Calculated properties

[PBE+D3] antifluorite potassium telluride: mean electron mass = 0.30 electron masses
[GGA-PBEsol] NiAs-type scandium monotelluride, -1.2% uniaxial strain along [0001]: density of states within about 0.2 eV of the Fermi level = 0.745 states/eV per atom, mean Fermi velocity = 3.502 10⁵ m/s, Drude plasma energy (mean over directions) = 3.194 eV, Drude plasma energy (in the basal plane) = 2.849 eV, Drude plasma energy (along c) = 3.791 eV, resistivity times mean free path, ρλ (mean over directions) = 17.96 10⁻¹⁶ Ω m²
[r²SCAN] CsS2 (I4/mmm, tetragonal): density of states within about 0.2 eV of the Fermi level = 1.463 states/eV per atom, mean Fermi velocity = 1.926 10⁵ m/s, Drude plasma energy (mean over directions) = 2.316 eV, Drude plasma energy (in the basal plane) = 1.619 eV, Drude plasma energy (along c) = 3.294 eV, resistivity times mean free path, ρλ (mean over directions) = 20.58 10⁻¹⁶ Ω m²
[LDA] SrAs (P-62m, hexagonal): calculated band gap = 0.00 eV
[GGA-PBEsol] RuCuAl2 (P4/mmm): elastic constant C13 = 125.0 GPa, elastic constant C33 = 251.4 GPa, elastic constant C44 = 108.5 GPa, Poisson's ratio (Hill average) = 0.274, longitudinal speed of sound in a polycrystal = 6.485 km/s, transverse speed of sound in a polycrystal = 3.618 km/s
[GGA-PBE] ordered Ga0.5Al0.5P (P-4m2, tetragonal): hole mass (harmonic mean over directions) = 0.276 m_e
[GGA-PBE] cubic strontium fluoride: calculated band gap = 6.78 eV
[r²SCAN] lead titanate (PbTiO3) (P4mm, tetragonal), at 8 GPa: volume = 11.8 Å³ per atom [lab value: PbTiO3 (P4mm) at ambient pressure: volume = 12.62 Å³/atom (298 K, diffraction)]